Calculated properties

Task: estimate the PET-MAD-S 1.6+D3(BJ) (machine-learned potential) result for Al2 Hg1 Po4 (space group I-4, No. 82).
Answer: elastic constant C44 20.62 GPa, Poisson's ratio (Hill average) 0.297, longitudinal speed of sound in a polycrystal 2.531 km/s, transverse speed of sound in a polycrystal 1.360 km/s and elastic Debye temperature 138.4 K

Task: estimate the r2SCAN+rVV10 result for Ga1 Na1 Si1 (space group P4/nmm, No. 129).
Answer: computed band gap 0.00 eV

Q: What does DFT (r2SCAN) give for La2Fe2SiGe3 (space group P-1)?
A: The density is 6.952 g/cm³, the mean distance to the nearest neighbour is 2.503 Å, the lattice constant a is 6.158 Å, the lattice constant b is 6.159 Å and the lattice constant c is 8.354 Å.

Task: estimate the DFT (r2SCAN) result for Hf2PdNi3Al2 (space group P3m1) (-1.5% uniaxial strain along [11-20]).
Answer: mean transverse strain 0.507 %

Q: What does hybrid DFT (HSE06) give for La4SnSe3 (space group I4/mmm) (-2.25% uniaxial strain along [110])?
A: The density of states within about 0.2 eV of the Fermi level is 0.330 states/eV per atom.

Task: estimate the PET-OMAD-S (machine-learned potential) result for Hg1 Mg2 Se1 Te4 Zn2 (space group Cm, No. 8) ((010) biaxial strain, ε_∥ = +2%, ε_⊥ = 0).
Answer: energy relative to the unstrained cell 7.117 meV/atom and mean in-plane stress, positive in tension 1.815 GPa

Q: What does BEEF-vdW give for Co7 Ti2 (space group Fmmm, No. 69)?
A: The density of states within about 0.2 eV of the Fermi level is 1.347 states/eV per atom, the spin polarisation near the Fermi level is -60.61 % and the largest spin moment on one atom is 1.403 μB.

Q: What does SevenNet-l3i5 (machine-learned potential) give for In4 Nb1 Rh6 Ti1 (space group Fmmm, No. 69)?
A: The volume is 16.8 Å³ per atom.

Q: What does PET-OMat-S (machine-learned potential) give for Co1 Nb7 (space group Im-3m, No. 229)?
A: The lowest optical phonon at the zone centre (negative if imaginary) is 71.02 cm⁻¹.

Task: estimate the DFT (r2SCAN) result for Co1 Cr1 Mn14 (space group P4/mmm, No. 123) (at 8 GPa).
Answer: density of states within about 0.4 eV of the Fermi level 1.289 states/eV per atom

Q: What does DFT (r2SCAN) give for Cr1 Hf2 Mo1 N2 (space group Amm2, No. 38)?
A: The density is 11.03 g/cm³, the mean distance to the nearest neighbour is 2.068 Å, the lattice constant a is 3.117 Å, the lattice constant b is 7.472 Å, the lattice constant c is 6.890 Å and the mean distance from the Cr site to its 3 nearest neighbours is 2.004 Å.

Task: estimate the DFT (r2SCAN) result for trinickel tetrasulfide (Ni3S4) (space group C2/m, No. 12).
Answer: computed band gap 0.00 eV

Q: What does rVV10 give for F2 N2 O4 Xe1 (space group P-1, No. 2)?
A: The shear modulus (Hill average) is 7.12 GPa, the Young's modulus (Hill average) is 18.15 GPa and the Poisson's ratio (Hill average) is 0.274.

Q: What does SevenNet-0 (machine-learned potential) give for As1 In1 Pb1 Se1 (space group R3m, No. 160) (remark: doubtful: the cell is unstable against strain in DFT)?
A: The bulk modulus is 31 GPa.

Task: estimate the CAM-B3LYP result for copper gallium oxide (CuGaO2) (space group Pna2_1, No. 33) (uniaxial strain ε = -2.4% along [001]).
Answer: computed smallest direct gap 4.508 eV and median energy of the optical transitions 11.91 eV
As measured, unstrained CuGaO2 (Pna21) has a band gap of 1.47 eV (powder, diffuse reflectance absorption edge).

Task: estimate the CHGNet 0.3.0+D3(BJ) (machine-learned potential) result for germanium tetrafluoride (GeF4) (space group I-43m, No. 217) (at 2 GPa).
Answer: volume 14.3 Å³ per atom

Task: estimate the DFT-PBEsol result for Cu4 In4 Mg3 Pb3 (space group Cm, No. 8) (ordering with Cm symmetry, 38% of pairs unlike) (remark: doubtful).
Answer: energy relative to the C2/m order with 100% unlike pairs 14.64 meV/atom

Q: What does DFT-PBEsol give for Al2 In2 Li4 S5 Se3 (space group P1, No. 1)?
A: The longest distance from Al to its first shell of neighbours is 2.398 Å.

Q: What does DFT (r2SCAN) give for YCuO3 (space group R-3c) (+1.6% biaxial strain in the (0001) plane)?
A: The density of states within about 0.2 eV of the Fermi level is 0.242 states/eV per atom, the energy relative to the unstrained cell is 5.938 meV/atom and the mean in-plane stress, positive in tension is 5.504 GPa.

Task: estimate the HSE06+D3(BJ) result for ZrSHCl (space group R3m).
Answer: formation energy -1.57 eV per atom

Q: What does BEEF-vdW give for Bi2 Ni1 O6 (space group P4_2/mnm, No. 136) (treated as non-magnetic) (remark: doubtful: it includes the strain energy of another functional's geometry)?
A: The energy relative to the ferromagnetic start is 65.74 meV per Ni atom.

Task: estimate the hybrid DFT (HSE06) result for Pt1 Se4 W1 (space group R-3m, No. 166) (remark: doubtful: it includes the strain energy of another functional's geometry).
Answer: formation energy -0.32 eV per atom

Q: What does WC give for Re3 Ta1 Ti1 (space group Fmm2, No. 42)?
A: The density of states within about 0.2 eV of the Fermi level is 0.632 states/eV per atom.

Task: estimate the DFT-PBEsol result for Ni3Sn-type Ni3In ((0001) plane strained biaxially by +3%).
Answer: strain normal to the (0001) plane -2.231 %